Calculated properties

TmAgTe2 [P-421m] / MGGAC / largest spin moment on one atom: 1.823 μB
ScNiF6 [#148], at 1.5 GPa / r²SCAN / largest spin moment on one atom: 2.254 μB
MnSiO3 [R-3] / r²SCAN / largest spin moment on one atom: 4.257 μB
stannite Cu2CoSiS4 / rMS-RPBEl (remark: not the ground state) / largest spin moment on one atom: 2.341 μB
Cu2MnZrTe4 [Fmm2] / HSE06 / largest spin moment on one atom: 4.625 μB
CuGeF6 [#2], -1% biaxial strain in the (001) plane / GGA-PBEsol / largest spin moment on one atom: 0.749 μB / energy relative to the unstrained cell: 0.304 meV/atom / mean in-plane stress, positive in tension: -0.415 GPa
Co3N [P6322], -1.5% biaxial strain in the (11-20) plane / HSE06 / largest spin moment on one atom: 1.417 μB
AgMnO2 [#12], -2% biaxial strain in the (100) plane / HISS (remark: not the ground state) / largest spin moment on one atom: 3.500 μB / energy relative to the unstrained cell: 7.623 meV/atom / mean in-plane stress, positive in tension: -4.730 GPa
Ba2OsBiO6 [#148] / rev-vdW-DF2 (remark: not the ground state) / largest spin moment on one atom: 1.989 μB
ScIrCo4 [#216] / HSE06 / largest spin moment on one atom: 2.121 μB
Pb2MnTeO6 [#225], on the lattice of Ba2MnTeO6 / HSE12 / largest spin moment on one atom: 4.473 μB
layered LiMnO2 / HSE06 (remark: not the ground state) / largest spin moment on one atom: 3.463 μB; vs lab value: LiMnO2 (Pmmn): ordered moment = 3.69 μB (for Mn, 11 K, neutron powder diffraction)